Computed values

1. LaYAl2O6 (R32), +0.75% biaxial strain in the (10-10) plane: DFT-PBE volume 11 Å³/atom
2. anatase-type zirconium dioxide: DFT-r2SCAN volume 14 Å³/atom [measured: ZrO2 (P21/c): volume = 11.88 Å³/atom (diffraction)]
3. AsTe (Fm-3m), +1.6% uniaxial strain along [111]: CHGNet 0.3.0 (machine-learned potential) volume 26 Å³/atom
4. ZnBa2N2 (I4/mmm): DFT (LDA) volume 21 Å³/atom [measured: volume = 22.51 Å³/atom (diffraction)]
5. InSbS4 (Cmmm): MACE-MPA-0 (machine-learned potential) volume 24 Å³/atom
6. spinel magnesium gallate: DFT-PBE volume 11 Å³/atom
7. Mo2W (Fmmm), +1.5% biaxial strain in the (001) plane: DFT-r2SCAN volume 16 Å³/atom
8. TaV3RbO9 (Pmn21): PBE+U volume 13 Å³/atom
9. AgHf2 (Cmcm): DFT-PBEsol volume 19 Å³/atom
10. Zn4Se3Te (Cm): PET-MAD-S 1.6 (machine-learned potential) volume 24 Å³/atom
11. SrBa3O4 (Pm-3m), +4.5% uniaxial strain along [001]: rigid-ion Morse (force field) volume 21 Å³/atom
12. AlCuPt2 (P4/mmm), +1% biaxial strain in the (100) plane: PET-MAD-S 1.6 (machine-learned potential) volume 14 Å³/atom
13. NiCuAl (Cm), -1.2% uniaxial strain along [001]: MACE-MPA-0 (machine-learned potential) volume 12 Å³/atom
14. TiGeO4 (Cmmm): MACE-MPA-0 (machine-learned potential) volume 10 Å³/atom
15. Ru3CaSr2O9 (Cmmm): SevenNet-0 (machine-learned potential) volume 12 Å³/atom
16. Hf4C3N (R-3m), +2.4% biaxial strain in the (11-20) plane: PET-OMat-S (machine-learned potential) volume 13 Å³/atom
17. WC-type NbN (P-6m2), -0.5% biaxial strain in the (0001) plane: DFT (LDA) volume 10 Å³/atom [measured: unstrained NbN (P-6m2): volume = 10.44 Å³/atom (diffraction)]
18. barium iron niobate (P4/mmm): DFT-PBE (remark: not the ground state) volume 14 Å³/atom
19. 1:2 ordered perovskite barium magnesium niobate, at 10 GPa: optB86b-vdW volume 13 Å³/atom [measured: Ba3MgNb2O9 (P-3m1) at ambient pressure: volume = 13.65 Å³/atom (diffraction)]
20. AlBa2SbO6 (P4/mmm): MACE-MPA-0 (machine-learned potential) volume 13 Å³/atom
21. In4Te2SeS (Fmm2), +2% biaxial strain in the (010) plane: DFT-PBEsol volume 29 Å³/atom
22. GeSi6C7 (I-4m2), -3% biaxial strain in the (100) plane: DFT-PBE volume 10 Å³/atom
23. tetragonal SRO (I4/mcm), -2.4% biaxial strain in the (001) plane: DFT-PBE volume 12 Å³/atom [measured: unstrained SrRuO3 (Pnma): volume = 12.08 Å³/atom (diffraction)]
24. ReMo2TaS8 (Pmm2): PBE+D3(BJ) volume 17 Å³/atom